Calculated properties

compound  symmetry  case  theory  result  experiment
BaSrW2O8  I-4, #82  -  PET-OMAD-S (machine-learned potential)  GH 27.08 GPa; isotropic Young's modulus in the Voigt–Reuss–Hill (VRH) scheme 71.25 GPa; maximum zone-centre vibrational frequency of the computational cell 910.4 1/cm; BaWO4–SrWO4 mixing energy (I41/a endmembers as reference) 8.918 meV per atom; VRH Poisson's ratio 0.316; aggregate compressional wave velocity VP 3.952 km s⁻¹  -
Cs6OTe2  P-3m1, #164  -  PET-OMat-S (machine-learned potential)  GH 5.27 GPa; isotropic Young's modulus in the Voigt–Reuss–Hill (VRH) scheme 13.74 GPa; elastic stiffness constant C11 22.03 GPa; elastic stiffness constant C12 7.40 GPa; elastic stiffness constant C13 7.48 GPa; elastic stiffness constant C33 16.68 GPa  -
HfVCSi  Pmn21, #31  -  PET-MAD-S 1.6 (machine-learned potential)  GH 99.41 GPa; isotropic Young's modulus in the Voigt–Reuss–Hill (VRH) scheme 245.6 GPa; VRH Poisson's ratio 0.235; aggregate compressional wave velocity VP 5.916 km s⁻¹; polycrystalline shear wave velocity 3.481 km s⁻¹; Debye temperature from elastic constants 480.7 K  -
Po3Se2S4  P1, #1  -  rVV10  GH 16.94 GPa; isotropic Young's modulus in the Voigt–Reuss–Hill (VRH) scheme 43.19 GPa; maximum zone-centre vibrational frequency of the computational cell 365.5 1/cm; PoSe2–PoS2 mixing energy (C2/m endmembers as reference) 6.004 meV per atom; VRH Poisson's ratio 0.275; aggregate compressional wave velocity VP 3.014 km s⁻¹  -
Sb3AsNb4O16  P1, #1  -  MACE-MPA-0 (machine-learned potential)  GH 29.69 GPa; isotropic Young's modulus in the Voigt–Reuss–Hill (VRH) scheme 73.79 GPa; VRH Poisson's ratio 0.243; aggregate compressional wave velocity VP 4.140 km s⁻¹; polycrystalline shear wave velocity 2.413 km s⁻¹; Debye temperature from elastic constants 326.9 K  -
In2B4P3Sb3  P3m1, #156  -  DFT (PBEsol)  GH 52.64 GPa; isotropic Young's modulus in the Voigt–Reuss–Hill (VRH) scheme 131.6 GPa; elastic stiffness constant C11 155.7 GPa; elastic stiffness constant C12 49.23 GPa; elastic stiffness constant C13 41.74 GPa; elastic stiffness constant C33 217.6 GPa  -
In2Al2As3Sb  Pmm2, #25  -  PET-OMat-S (machine-learned potential)  GH 28.25 GPa; isotropic Young's modulus in the Voigt–Reuss–Hill (VRH) scheme 71.95 GPa; VRH Poisson's ratio 0.273; HV (empirical estimate) 4.266 GPa; aggregate compressional wave velocity VP 4.402 km s⁻¹; polycrystalline shear wave velocity 2.458 km s⁻¹  -
Cs2ZrBrCl5  Cm, #8  -  PET-OMAD-S (machine-learned potential)  GH 6.28 GPa; isotropic Young's modulus in the Voigt–Reuss–Hill (VRH) scheme 16.14 GPa; maximum zone-centre vibrational frequency of the computational cell 307.0 1/cm; Cs2ZrCl6–Cs2ZrBr6 mixing energy (P-3m1 endmembers as reference) 1.869 meV per atom; VRH Poisson's ratio 0.284; aggregate compressional wave velocity VP 2.387 km s⁻¹  -
Mg6GeO8  Fm-3m  -  DFT (PBEsol)  GH 104.8 GPa; isotropic Young's modulus in the Voigt–Reuss–Hill (VRH) scheme 252.4 GPa; elastic stiffness constant C11 256.8 GPa; elastic stiffness constant C12 85.08 GPa; elastic stiffness constant C44 119.7 GPa  -
InGaNAs  Pmn21, #31  -  DFT (PBEsol)  GH 43.25 GPa; isotropic Young's modulus in the Voigt–Reuss–Hill (VRH) scheme 112.4 GPa; VRH Poisson's ratio 0.300; HV (empirical estimate) 6.530 GPa; aggregate compressional wave velocity VP 4.978 km s⁻¹; polycrystalline shear wave velocity 2.661 km s⁻¹  -
Ca2ZnSn  P4/mmm  -  PET-OMat-S (machine-learned potential)  GH 25.11 GPa; isotropic Young's modulus in the Voigt–Reuss–Hill (VRH) scheme 60.46 GPa; elastic stiffness constant C11 70.24 GPa; elastic stiffness constant C12 3.71 GPa; elastic stiffness constant C13 26.15 GPa; elastic stiffness constant C33 54.52 GPa  -
CaRh4P3  P4/mmm  -  PET-MAD-S 1.6 (machine-learned potential)  GH 85.00 GPa; isotropic Young's modulus in the Voigt–Reuss–Hill (VRH) scheme 213.6 GPa; elastic stiffness constant C11 269.8 GPa; elastic stiffness constant C12 128.0 GPa; elastic stiffness constant C13 76.98 GPa; elastic stiffness constant C33 228.8 GPa  -
half-Heusler LiCdP  F-43m, #216  -  DFT (PBEsol)  GH 39.45 GPa; isotropic Young's modulus in the Voigt–Reuss–Hill (VRH) scheme 97.16 GPa; elastic stiffness constant C11 107.6 GPa; elastic stiffness constant C12 36.69 GPa; elastic stiffness constant C44 42.35 GPa  -
Cs2RbWBr6  Fm-3m, #225  -  PET-MAD-S 1.6 (machine-learned potential)  GH 6.62 GPa; isotropic Young's modulus in the Voigt–Reuss–Hill (VRH) scheme 17.59 GPa; elastic stiffness constant C11 45.57 GPa; elastic stiffness constant C12 2.96 GPa; elastic stiffness constant C44 2.18 GPa; VRH Poisson's ratio 0.329  -
KGaPo2  I4/mcm, #140  -  DFT (PBEsol)  GH 11.17 GPa; isotropic Young's modulus in the Voigt–Reuss–Hill (VRH) scheme 28.09 GPa; elastic stiffness constant C11 30.87 GPa; elastic stiffness constant C12 13.98 GPa; elastic stiffness constant C13 9.11 GPa; elastic stiffness constant C33 49.50 GPa  -
TiPtSi  P63mc, #186  -  PET-MAD-S 1.6 (machine-learned potential)  GH 76.50 GPa; isotropic Young's modulus in the Voigt–Reuss–Hill (VRH) scheme 199.7 GPa; E − E(F-43m) 40.89 meV per atom; VRH Poisson's ratio 0.305; aggregate compressional wave velocity VP 5.280 km s⁻¹; polycrystalline shear wave velocity 2.797 km s⁻¹  -
Zr2NiAs4  P-4m2, #115  -  PET-OMat-S (machine-learned potential)  GH 50.75 GPa; isotropic Young's modulus in the Voigt–Reuss–Hill (VRH) scheme 133.0 GPa; elastic stiffness constant C11 177.5 GPa; elastic stiffness constant C12 83.94 GPa; elastic stiffness constant C13 97.60 GPa; elastic stiffness constant C33 141.4 GPa  -
W4Ti3  R3m, #160  -  MACE-MPA-0 (machine-learned potential)  GH 69.52 GPa; isotropic Young's modulus in the Voigt–Reuss–Hill (VRH) scheme 186.5 GPa; elastic stiffness constant C11 283.9 GPa; elastic stiffness constant C12 142.7 GPa; elastic stiffness constant C13 153.3 GPa; elastic stiffness constant C33 294.0 GPa  -
Ca2LaCu  P4mm, #99  -  PET-OMat-S (machine-learned potential)  GH 13.02 GPa; isotropic Young's modulus in the Voigt–Reuss–Hill (VRH) scheme 33.38 GPa; elastic stiffness constant C11 47.57 GPa; elastic stiffness constant C12 11.93 GPa; elastic stiffness constant C13 18.47 GPa; elastic stiffness constant C33 36.56 GPa  -
ScPdCuGe2  I-4m2  -  SevenNet-l3i5 (machine-learned potential)  GH 13.98 GPa; isotropic Young's modulus in the Voigt–Reuss–Hill (VRH) scheme 40.25 GPa; elastic stiffness constant C11 110.5 GPa; elastic stiffness constant C12 108.7 GPa; elastic stiffness constant C13 99.59 GPa; elastic stiffness constant C33 185.3 GPa  -
Si  Ia-3  at 2 GPa  PET-OMAD-S (machine-learned potential)  GH 30.75 GPa; isotropic Young's modulus in the Voigt–Reuss–Hill (VRH) scheme 83.20 GPa; elastic stiffness constant C11 156.9 GPa; elastic stiffness constant C12 63.04 GPa; elastic stiffness constant C44 23.02 GPa; VRH Poisson's ratio 0.353  Si (Fd-3m) at ambient pressure: shear modulus 67 GPa (polycrystal, 298 K), Young's modulus 163 GPa, Poisson's ratio 0.28 (298 K)
Mg3HgTe4  P-43m, #215  -  DFT (PBEsol)  GH 11.99 GPa; isotropic Young's modulus in the Voigt–Reuss–Hill (VRH) scheme 32.50 GPa; maximum zone-centre vibrational frequency of the computational cell 264.5 1/cm; HgTe–MgTe mixing energy (F-43m endmembers as reference) 8.977 meV per atom; VRH Poisson's ratio 0.355; aggregate compressional wave velocity VP 3.327 km s⁻¹  -
InAlS3  R3c, #161  -  PET-OMat-S (machine-learned potential)  GH 34.67 GPa; isotropic Young's modulus in the Voigt–Reuss–Hill (VRH) scheme 90.81 GPa; elastic stiffness constant C11 138.1 GPa; elastic stiffness constant C12 65.83 GPa; elastic stiffness constant C13 46.13 GPa; elastic stiffness constant C33 126.3 GPa  -
LaFeF6  Fm-3m  -  PET-OMat-S (machine-learned potential)  GH 27.83 GPa; isotropic Young's modulus in the Voigt–Reuss–Hill (VRH) scheme 74.19 GPa; elastic stiffness constant C11 186.3 GPa; elastic stiffness constant C12 17.85 GPa; elastic stiffness constant C44 10.26 GPa; VRH Poisson's ratio 0.333  -
Ti4N  Cmmm, #65  -  MACE-MPA-0 (machine-learned potential)  GH 61.76 GPa; isotropic Young's modulus in the Voigt–Reuss–Hill (VRH) scheme 162.8 GPa; VRH Poisson's ratio 0.318; aggregate compressional wave velocity VP 7.027 km s⁻¹; polycrystalline shear wave velocity 3.628 km s⁻¹; Debye temperature from elastic constants 495.4 K  -
Y2ScInN4  P4/mmm  -  DFT (PBEsol)  GH 120.8 GPa; isotropic Young's modulus in the Voigt–Reuss–Hill (VRH) scheme 295.1 GPa; elastic stiffness constant C11 329.4 GPa; elastic stiffness constant C12 99.98 GPa; elastic stiffness constant C13 97.01 GPa; elastic stiffness constant C33 341.4 GPa  -
Mg4ZnSe5  I-4m2, #119  -  WC  GH 16.92 GPa; isotropic Young's modulus in the Voigt–Reuss–Hill (VRH) scheme 45.89 GPa; elastic stiffness constant C11 81.75 GPa; elastic stiffness constant C12 30.62 GPa; elastic stiffness constant C13 46.34 GPa  -
Pd3CuAu2In6  R-3  -  MACE-MPA-0 (machine-learned potential)  GH 11.43 GPa; isotropic Young's modulus in the Voigt–Reuss–Hill (VRH) scheme 32.54 GPa; maximum zone-centre vibrational frequency of the computational cell 171.6 1/cm; PdAuIn2–PdCuIn2 mixing energy (P-3m1 endmembers as reference) 7.137 meV per atom; VRH Poisson's ratio 0.424  -
CuO  P42/mmc, #131  -  PET-OMAD-S (machine-learned potential)  GH 17.05 GPa; isotropic Young's modulus in the Voigt–Reuss–Hill (VRH) scheme 49.29 GPa; elastic stiffness constant C11 198.6 GPa; elastic stiffness constant C12 79.10 GPa; elastic stiffness constant C13 139.6 GPa; elastic stiffness constant C33 338.7 GPa  CuO (C2/c): shear modulus 47 GPa (polycrystal, measured elastic data extrapolated to full density), Young's modulus 125 GPa (polycrystal, measured elastic data extrapolated to full density)
BaAg4Sb2  R-3m, #166  -  MACE-MPA-0 (machine-learned potential)  GH 9.58 GPa; isotropic Young's modulus in the Voigt–Reuss–Hill (VRH) scheme 26.87 GPa; elastic stiffness constant C11 83.18 GPa; elastic stiffness constant C12 41.61 GPa; elastic stiffness constant C13 24.64 GPa; elastic stiffness constant C33 69.64 GPa  -
ZrCuSn  P-6m2, #187  -  PET-OMat-S (machine-learned potential)  GH 58.23 GPa; isotropic Young's modulus in the Voigt–Reuss–Hill (VRH) scheme 147.7 GPa; E − E(P63mc) 26.96 meV per atom; VRH Poisson's ratio 0.268; aggregate compressional wave velocity VP 4.814 km s⁻¹; polycrystalline shear wave velocity 2.710 km s⁻¹  -
Ga3BNP3  Amm2  -  DFT (PBEsol)  GH 75.47 GPa; isotropic Young's modulus in the Voigt–Reuss–Hill (VRH) scheme 186.2 GPa; VRH Poisson's ratio 0.234; HV (empirical estimate) 11.40 GPa; aggregate compressional wave velocity VP 7.050 km s⁻¹; polycrystalline shear wave velocity 4.155 km s⁻¹  -